Simulation summary

| formula | space group | system | theory | remark | result | observed |
|---|---|---|---|---|---|---|
| Na6LiSc14As7S14 | R-3 | - | DFT-HSE06 | - | computed E_gap 0.75 eV | - |
| NbCu | P4/nmm | - | DFT-r2SCAN | - | density 8.55 g/cm3; cohesion energy 5.00 eV atom⁻¹; DOS(EF) 1.009 per eV per atom | - |
| Lu2ZnS4 | P-3m1 | - | r2SCAN+rVV10 | - | density 5.81 g/cm3; formation energy ΔEcp relative to the most competing phases 26 meV atom⁻¹; cohesion energy 5.23 eV atom⁻¹ | - |
| Bi2CdMnO6 | R3 | - | r2SCAN+U | - | bulk modulus 109 GPa | - |
| calcite-type vanadium(III) borate | - | - | r2SCAN+U | - | bulk modulus 204 GPa | - |
| Ga3GeSbAs2 | Imm2 | (100) face | DFT-r2SCAN | - | surface energy per unit area 0.72 J/m^2 | - |
| Tl3InSe4 | I-42m | temperature: 600, bands: hse06, carriers: electrons, doping: 19 | strained cells' stresses (r2SCAN+rVV10) | - | longitudinal elastic modulus (AMSET input) 52 GPa | - |
| Ti7Pd9Sb9 | P-4n2 | - | DFT-r2SCAN | - | bulk modulus 118 GPa | - |
| MgBe25Te26 | P3 | - | DFT-r2SCAN | - | G 40 GPa; Young's modulus (Y) 97 GPa | - |
| Ce2O2Se (cerium oxyselenide) | Pnnm | - | DFT-r2SCAN | - | thermal-conductivity-weighted median phonon mean free path at 300 K from r2SCAN BTE calculations 7.5 nm; proportion of heat-carrying phonon scattering due to four-phonon interactions in an r2SCAN BTE calculation at 300 K 10.3 % | - |
| IrZnAs | C2/m | - | DFT-r2SCAN | - | density 11.23 g/cm3; formation energy ΔEcp relative to the most competing phases 201 meV atom⁻¹; cohesion energy 4.05 eV atom⁻¹; DOS(EF) 0.39 per eV per atom | - |
| KBa2V4Si2N11 | P4bm | (101) face | DFT-r2SCAN | may be polar | surface energy per unit area 1.51 J/m^2 | - |
| Li3Ba2NbN4 | C2/c | gap: HSE06, wavelength: 450, height: 90 | MPB, on r2SCAN with the gap of HSE06 | - | minimum pitch between two waveguides at 450 nm 503 nm | - |
| LaOSe | I4_1/acd | temperature: 300 | DFT-r2SCAN | - | lattice contribution to the c-axis thermal conductivity at 300 K from Boltzmann transport theory at the r2SCAN level 1.53 W m-1 K-1 | - |
| Al2(CN2)3 | R-3c | temperature: 300 | Boltzmann equation in the hybrid HSE06 | - | direction-averaged lattice thermal conductivity κ_lat at 300 K from the HSE06 phonon BTE 13.55 W m-1 K-1; lattice contribution to the thermal conductivity at 300 K, minimized over direction (Boltzmann equation, HSE06 hybrid functional) 11.76 W m-1 K-1; ratio of maximum to minimum directional lattice thermal conductivity at 300 K from the Boltzmann transport equation with HSE06 1.46; HSE06 mean relative line width of the phonon modes at 300 K from the Peierls-Boltzmann equation 1.22 %; off-diagonal fraction κOD/κL at 300 K from phonon Boltzmann transport at the HSE06 level 5.07 % | - |
| γ-GeSe | P63mc | - | r2SCAN+rVV10 | - | bulk modulus 33 GPa | GeSe (Pnma): bulk modulus 37.9 GPa |